{"compound": "ordered Mg0.5Zn0.5O", "space_group": "R3m", "system": "under biaxial strain of +0.5% in the (0001) plane", "method": "MACE-MPA-0 (machine-learned potential)", "volume per atom [Å3/atom]": 12.4}
{"compound": "WMo3S4Se4", "space_group": "P3m1", "method": "GFN1-xTB (tight binding)", "remark": "doubtful: it relaxed to a cell whose proportions differ from the given one's by over 8%", "volume per atom [Å3/atom]": 18.6}
{"compound": "CuCoTi2", "space_group": "P4/mmm", "method": "DFT-PBEsol", "volume per atom [Å3/atom]": 13.3}
{"compound": "Cs2SiF6 (cesium fluorosilicate)", "space_group": "Fm-3m", "method": "DFT-PBE", "volume per atom [Å3/atom]": 20.7, "measured": "volume 19.52 Å³/atom (diffraction)"}
{"compound": "BiLiI4", "space_group": "Imma", "system": "under biaxial strain of +1% in the (001) plane", "method": "DFT-r2SCAN", "volume per atom [Å3/atom]": 39.6}
{"compound": "cubic titania", "space_group": "Fm-3m", "method": "GFN1-xTB (tight binding)", "volume per atom [Å3/atom]": 9.0, "measured": "TiO2 (P42/mnm): volume 10.38 Å³/atom (diffraction)"}
{"compound": "fergusonite lutetium tantalate", "space_group": "C2/c", "system": "under 5 GPa", "method": "SevenNet-l3i5 (machine-learned potential)", "volume per atom [Å3/atom]": 11.6, "measured": "LuTaO4 (P2/c) at ambient pressure: volume 11.92 Å³/atom (diffraction)"}
{"compound": "ordered Cd0.5Zn0.5S", "space_group": "P-4m2", "system": "under 4.5 GPa", "method": "DFT-PBEsol", "volume per atom [Å3/atom]": 20.7}
{"compound": "SnZrTi2O8", "space_group": "Pmm2", "system": "at 6 GPa", "method": "SevenNet-l3i5 (machine-learned potential)", "volume per atom [Å3/atom]": 10.7}
{"compound": "full-Heusler SnNi2Ti", "method": "DFT-r2SCAN", "volume per atom [Å3/atom]": 14.0, "measured": "volume 14.11 Å³/atom (diffraction)"}
{"compound": "ZnMgPI", "space_group": "P3m1", "system": "under biaxial strain of +0.8% in the (0001) plane", "method": "AM05", "volume per atom [Å3/atom]": 28.4}
{"compound": "MoSi", "space_group": "Cmmm", "method": "DFT-PBEsol", "volume per atom [Å3/atom]": 14.2}
{"compound": "PbSnSi6", "space_group": "R3m", "system": "under biaxial strain of -0.5% in the (0001) plane", "method": "DFT-PBE", "volume per atom [Å3/atom]": 24.1}
{"compound": "ordered Ba0.5Sr0.5Pt5", "space_group": "P6/mmm", "system": "under biaxial strain of -1% in the (0001) plane", "method": "PET-MAD-S 1.6 (machine-learned potential)", "volume per atom [Å3/atom]": 18.7}
{"compound": "Zr2LaKO6", "space_group": "P4/mmm", "method": "DFT-PBE", "volume per atom [Å3/atom]": 14.3}
{"compound": "PtCoSi4", "space_group": "I41/amd", "method": "DFT-PBEsol", "volume per atom [Å3/atom]": 14.1}
{"compound": "ordered GaTe0.25Se0.5S0.25", "space_group": "Cm", "method": "revPBE", "volume per atom [Å3/atom]": 26.8}
{"compound": "1T-platinum diselenide", "space_group": "P-3m1", "system": "under biaxial strain of +3% in the (0001) plane", "method": "r2SCAN+D3(BJ)", "volume per atom [Å3/atom]": 20.9, "measured": "unstrained PtSe2 (P-3m1): volume 20.18 Å³/atom (diffraction)"}
{"compound": "normal spinel magnesium gallate", "system": "under 6 GPa", "method": "DFT-r2SCAN", "volume per atom [Å3/atom]": 10.2}
{"compound": "ordered Ge0.25Si0.75O2", "space_group": "C2/m", "system": "-1% [001] uniaxial strain", "method": "rigid-ion Morse (force field)", "volume per atom [Å3/atom]": 8.6}
{"compound": "ordered Ti0.5Zr0.5O2", "space_group": "R-3m", "system": "under 20 GPa", "method": "rigid-ion Morse (force field)", "volume per atom [Å3/atom]": 9.9}
{"compound": "Co3Ni2Cu", "space_group": "P-3m1", "method": "EAM (force field)", "volume per atom [Å3/atom]": 11.2}
{"compound": "InGaAl2O6", "space_group": "Cm", "system": "+1% biaxial strain in the (001) plane", "method": "MACE-MPA-0 (machine-learned potential)", "volume per atom [Å3/atom]": 11.3}
{"compound": "ordered AlSe0.5S0.5", "space_group": "R3m", "method": "DFT (LDA)", "volume per atom [Å3/atom]": 22.4}